With DFT (PBE), we obtain for EuLaMg (I4mm) a bulk elastic modulus of 25 GPa.
Calculations on In2NbSc (P4/mmm) with r2SCAN meta-GGA yield a bulk elastic modulus of 100 GPa.
With r2SCAN+rVV10, we obtain for MgS3Sr2 (P-3m1) a bulk elastic modulus of 61 GPa.
With r2SCAN meta-GGA, we obtain for EuIrP (P213) a bulk elastic modulus of 117 GPa.
With r2SCAN+rVV10, we obtain for TeTl2 (R-3m) a bulk elastic modulus of 18 GPa.
Calculations on CuO3Ti (P4/nmm) with r2SCAN+rVV10 yield a bulk elastic modulus of 136 GPa.
Calculations on IrS2Tl (P63/mmc) with r2SCAN+rVV10 yield a bulk elastic modulus of 83 GPa.
With DFT (PBE), we obtain for B7Mg (Cmmm) a bulk elastic modulus of 172 GPa.
Calculations on CdNiTi4 (P4/mmm) with r2SCAN meta-GGA yield a bulk elastic modulus of 119 GPa.
Calculations on Gd2MgNi2 (P4/mbm) with r2SCAN meta-GGA yield a bulk elastic modulus of 70 GPa.
Calculations on zeta-C3V4 with r2SCAN meta-GGA yield a bulk elastic modulus of 273 GPa.
Calculations on H3Li7O2 (I4/mmm) with r2SCAN meta-GGA yield a bulk elastic modulus of 47 GPa.
With r2SCAN meta-GGA, we obtain for MnSi4V (P4/mmm) a bulk elastic modulus of 179 GPa.
With r2SCAN meta-GGA, we obtain for GdNi3 (R-3m) a bulk elastic modulus of 139 GPa.
Calculations on Ni4ScSi (Cmmm) with r2SCAN meta-GGA yield a bulk elastic modulus of 184 GPa.
Measurements on TeTh (Pm-3m) find a bulk modulus of 102 GPa (high-pressure X-ray diffraction). With r2SCAN meta-GGA, we obtain for TeTh (P-6m2) a bulk elastic modulus of 79 GPa.
In experiments on B6Ce (simple cubic hexaboride, Pm-3m), the bulk modulus is 166 GPa (300 K, x-ray diffraction under pressure). Calculations on B6Ce (Pm-3m) (non-spin-polarized) with r2SCAN meta-GGA yield a bulk elastic modulus of 181 GPa.
With r2SCAN meta-GGA, we obtain for MgIr3Pt2Zn4 (P4/mmm) a bulk elastic modulus of 199 GPa.
With r2SCAN+rVV10, we obtain for AsCsO6S (P21/m) a bulk elastic modulus of 38 GPa.
With DFT (PBE), we obtain for EuIr2Si2 (I4/mmm) a bulk elastic modulus of 140 GPa.
With DFT (PBE), we obtain for GdMgRh2 (Fm-3m) a bulk elastic modulus of 108 GPa.
With r2SCAN meta-GGA, we obtain for BaF6Si (R-3m) a bulk elastic modulus of 63 GPa.
Calculations on CLuPRe2 (Cmcm) with r2SCAN meta-GGA yield a bulk elastic modulus of 237 GPa.
With r2SCAN+rVV10, we obtain for Br2ClU (P21/m) a bulk elastic modulus of 37 GPa.